Ir7Ni5 [Pmm2] was studied in HSE06 hybrid DFT, where its calculated energy band gap equals 0.00 eV.
AgBi3S5 [C2/m] (+3% biaxial strain in the (100) plane) was studied in r2SCAN meta-GGA, where its calculated energy band gap equals 0.64 eV. Experiment gives unstrained AgBi3S5 (C2/m) a band gap of 0.6 eV (polycrystal, 295 K, diffuse reflectance absorption edge).
Within mBEEF, Pd2AuAgSn4 [P-3m1] is found to have a calculated energy band gap of 0.00 eV.
FePd3Au [Cmcm] (constrained to the FePd3Cu lattice) was studied in HISS (remark: doubtful: it relaxed to a cell whose proportions differ from the given one's by over 8%), where its calculated energy band gap equals 0.00 eV.
Within r2SCAN meta-GGA, Zn5Te2SSe2 [P1] (P1 ordered phase, 67% dissimilar pairs) is found to have a calculated energy band gap of 1.84 eV.
Within DD-r²SCANH, TeSe3O8 [Pm] is found to have a calculated energy band gap of 5.62 eV.
Within DFT (PBEsol), HgMg7S6Se2 [P3m1] is found to have a calculated energy band gap of 1.36 eV.
Within DFT-LDA, La4AlGa3O12 [P-1] is found to have a calculated energy band gap of 3.91 eV.
Within HSE06 hybrid DFT, Sc3Ga2Al2N7 [R3m] is found to have a calculated energy band gap of 1.81 eV.
Within EV93, Cd5SnSTeSe4 [Cm] is found to have a calculated energy band gap of 0.00 eV.
Within HISS+SOC, C2P2O6S2 [C2/c] (at 6 GPa) is found to have a calculated energy band gap of 3.21 eV.
Within DFT (PBEsol), Ti5Pb4 [I4/mmm] is found to have a calculated energy band gap of 0.00 eV.
gamma-InSe [R3m] was studied in evGW0@r²SCAN, where its calculated energy band gap equals 1.38 eV. In the lab, it shows a band gap of 1.25 eV (γ, single crystal, 298 K, PL peak energy, exfoliated multilayer flake about 20 nm thick, photoluminescence).
HfTa4N4 [I4/m] was studied in r2SCAN meta-GGA, where its calculated energy band gap equals 0.00 eV.
Ge2H2Cl4 [P21/c] was studied in HSE06+D3(BJ), where its calculated energy band gap equals 5.39 eV.
Y2Hf2Ir3 [R-3m] was studied in WC, where its calculated energy band gap equals 0.00 eV.